Calculated properties

Mg2ZnBe2Se5 [P1]
functional: r2SCANh
average volume per atom: 22 Å3/atom

NbSn2CrO6 [R3]
functional: r2SCAN+rVV10
bulk modulus B: 39 GPa

Zr2ICl5 [Amm2]
functional: r2SCAN+rVV10
mass per unit volume: 3.46 g/cm³
formation energy ΔEcp relative to the most competing phases: 13 meV/atom
energy of cohesion: 4.43 eV atom⁻¹

La2PoI2 [P-3m1]
functional: vdW-DF-cx
average volume per atom: 39 Å3/atom

Al5Ni15Ce4 [Cmmm]
functional: r2SCAN
formation energy: -0.5 eV atom⁻¹

K2Se2 [P-62m]
functional: r2SCAN
average volume per atom: 35 Å3/atom

MoVO5 [P4/n]
functional: r2SCAN
total magnetic moment per atom: 0.0 Bohr magnetons per atom

Ru2LuB2 [I4/mmm]
functional: r2SCAN
total magnetic moment per atom: 0.0 Bohr magnetons per atom

SnBr2 [C2/m]
functional: DD-r2SCANH with spin-orbit coupling
computed band gap: 2.9 eV
experiment: SnBr2 (Pnma): band gap = 3.4 eV (powder, 300 K, diffuse reflectance)

NiSeO4 [Cmcm]
functional: r2SCAN+rVV10
computed band gap: 2.6 eV

CoLaO3 [P-1]
functional: r2SCAN+U
formation energy: -2.5 eV atom⁻¹
experiment: CoLaO3 (R-3c): formation enthalpy = -1232 kJ/mol, or -2.554 eV/atom (powder, 298.15 K, acid solution calorimetry)

CuAu-type GaCuTe2
functional: r2SCAN+rVV10
computed band gap: 0.1 eV
experiment: GaCuTe2 (chalcopyrite, I-42d): band gap = 1.23 eV

TaHfBiS6 [R3]
functional: r2SCAN+rVV10
E_exf: 18.1 meV Å⁻²

(C2H8N)2(Br2)Br2 [Pbam]
functional: r2SCAN+D4
computed smallest direct band-gap energy Eg,dir: 2.68 eV

TcOsBiO6 [P312]
functional: r2SCAN
average volume per atom: 13 Å3/atom

Ir3In2S2 [R-3m]
functional: r2SCAN
formation energy: -0.4 eV atom⁻¹

GaV3Ti2 [P6_3/mmc]
functional: r2SCAN
average volume per atom: 15 Å3/atom

AcNaS2 [I4_1/amd]
functional: HSEsol
computed smallest direct band-gap energy Eg,dir: 3.58 eV
mass per unit volume: 4.82 g/cm³
formation energy ΔEcp relative to the most competing phases: -12 meV/atom

NaAgF4 [I4/mcm]
functional: HSE06
computed band gap: 3.4 eV

Ni2CoTe2 [C2]
functional: r2SCAN
total magnetic moment per atom: 0.0 Bohr magnetons per atom

AlHTe [Pmn21]
functional: HSE06, of the electrons alone, at long wavelengths
refractive index (RI): 2.078
optical birefringence: 0.528

CsSr2Br5 [I4/mcm]
functional: r2SCAN+rVV10
formation energy: -2.3 eV atom⁻¹

RuLiGe [Pnma]
functional: derived from the RPA on formation and cohesion (on PBEsol's orbitals)
formation energy per lithium atom in the random phase approximation: -0.86 eV

Ni2CuCl6 [C2/m]
functional: r2SCAN+rVV10
average volume per atom: 20 Å3/atom

Bi8Se9 [R-3m]
functional: r2SCAN+rVV10
formation energy: -0.4 eV atom⁻¹
experiment: formation enthalpy = -500 kJ/mol (powder, 298 K, EMF of concentration cells)

MoTaO4 [I4_1md]
functional: a test of r2SCAN+U's magnetic order (no splitting calculated)
mean AM spin splitting at the HSE06 level: 0.000 eV

Ga6Np [I4/mcm]
functional: r2SCAN
average volume per atom: 19 Å3/atom

Li5Mn3O8 [P2/m]
functional: r2SCAN+U
average volume per atom: 8 Å3/atom

AgCs4Cl5 [Amm2]
functional: r2SCAN+rVV10
total magnetic moment per atom: 0.0 Bohr magnetons per atom

HfCu2Tl2Te4 [C222]
functional: r2SCAN+rVV10
G-modulus: 13.7 GPa
Young's modulus of elasticity: 36.2 GPa

CdBiS2Cl [Pnma]
functional: GW (G0W0 from HSE06)
computed band gap: 3.2 eV

VNaF4 [I4_1md]
functional: r2SCAN+rVV10
total magnetic moment per atom: 0.0 Bohr magnetons per atom